Computed values

Calculations on monoclinic Lu6As3Sb2Bi (space group C2/m, no. 12) with SevenNet-0 (machine-learned potential) yield an arithmetic mean of the Voigt and Reuss shear moduli of 29.29 GPa, a VRH-averaged elastic modulus E of 76.94 GPa, an isotropic Poisson ratio (VRH) of 0.313, a longitudinal wave speed cL in a polycrystal of 3.403 km/s, a polycrystalline transverse sound velocity of 1.775 km/s and a θD from the mean sound velocity of 200.3 K.

With HSE06, we obtain for CaSi2 (space group I41/amd) a theoretical energy gap of 0.00 eV. Measurements on CaSi2 (I41/amd) find a band gap of 0 eV (a metal, no gap).